## AuCl3 (space group P21/c, monoclinic), pressurized to 8 GPa
r2SCAN+D3(BJ) results
a: 5.813 Å
b lattice parameter: 10.07 Å
lattice parameter c: 5.757 Å
ρ_calc: 6.248 g/cc
average nearest-neighbor distance: 2.271 Å
shortest Au–X distance (X in the first shell): 2.253 Å
expt.: AuCl3 (P21/c): a = 6.57, b = 11.04, c = 6.44 Å (X-ray cell quoted from Acta Cryst. 11, on the paper's own axes); AuCl3 (P21/c) at ambient pressure: density 4.67 g/cm³

## Cd2MgWO6 (space group P21/c, monoclinic)
HSE06 results
computed energy band gap: 3.97 eV

## RuNiAl2 (space group P4/mmm, tetragonal), under biaxial strain of +3% in the (100) plane
r2SCAN results
V/N: 13.0 Å3/atom

## VSnS2Se2 (space group P-3m1, trigonal)
vdW-DF-cx results
remark: doubtful: it includes the strain energy of another functional's geometry
E_f: -0.60 eV/atom

## Hf6RhPb2 (space group P-62m, hexagonal), +1% uniaxial strain parallel to [0001]
r2SCAN results
average lateral strain: -0.340 %

## NbS (space group P-6m2, hexagonal), under biaxial strain of -2% in the (10-10) plane
BEEF-vdW results
DOS near E_F (about ±0.2 eV): 0.615 states/eV per atom
Fermi-surface average of v_F: 5.595 10⁵ m/s
E_strain: 14.44 meV/atom
average in-plane stress (σ_xx + σ_yy)/2 (tensile > 0): -7.272 GPa

## Cs2RhF5 (space group P4/mmm, tetragonal)
HSE06 results
computed lowest direct band-gap energy E_dir: 2.668 eV
maximum spin magnetic moment on a single atom: 0.000 μ_B

## TiRu3Al5 (space group Imm2, orthorhombic)
PBEsol results
V/N: 16.6 Å3/atom

## C12H12S4 (space group P21/c, monoclinic), pressurized to 2 GPa
SCAN results
computed energy band gap: 1.43 eV

## CoPt2Ni9 (space group P-3m1, trigonal), under biaxial strain of -0.5% in the (0001) plane
EAM (force field) results
V/N: 11.2 Å3/atom

## C12H11Cl3CoN6 (space group P-1, triclinic), pressurized to 3 GPa
SCAN0 results
maximum spin magnetic moment on a single atom: 2.683 μ_B

## C8H19AlCl2N2 (space group P21, monoclinic)
rev-vdW-DF2 results
remark: doubtful: it includes the strain energy of another functional's geometry
E_f: -0.31 eV/atom

## KBe2BO3Cl2 (space group R32, rhombohedral)
SevenNet-l3i5 (machine-learned potential) results
remark: without LO-TO splitting
highest Γ-point phonon frequency: 1242 cm-1

## Hf3PtS8 (space group P-3m1)
PET-MAD-S 1.6+D3(BJ) (machine-learned potential) results
VRH shear modulus G: 26.61 GPa
Young's modulus (Voigt–Reuss–Hill average): 65.43 GPa
elastic stiffness constant C11: 150.4 GPa
elastic stiffness constant C12: 34.15 GPa
elastic stiffness constant C13: 11.52 GPa
elastic stiffness constant C33: 36.17 GPa

## Ti2TaCo (space group Ama2, orthorhombic)
HSE06 results
computed energy band gap: 0.00 eV

## Cu2CdSiS4 (space group Pmn21, orthorhombic), under biaxial strain of +0.75% in the (010) plane
HSE06 results
computed lowest direct band-gap energy E_dir: 2.311 eV
E_strain: 0.783 meV/atom
average in-plane stress (σ_xx + σ_yy)/2 (tensile > 0): 0.969 GPa
expt.: unstrained Cu2CdSiS4 (orthorhombic, Pmn21): band gap 2.45 eV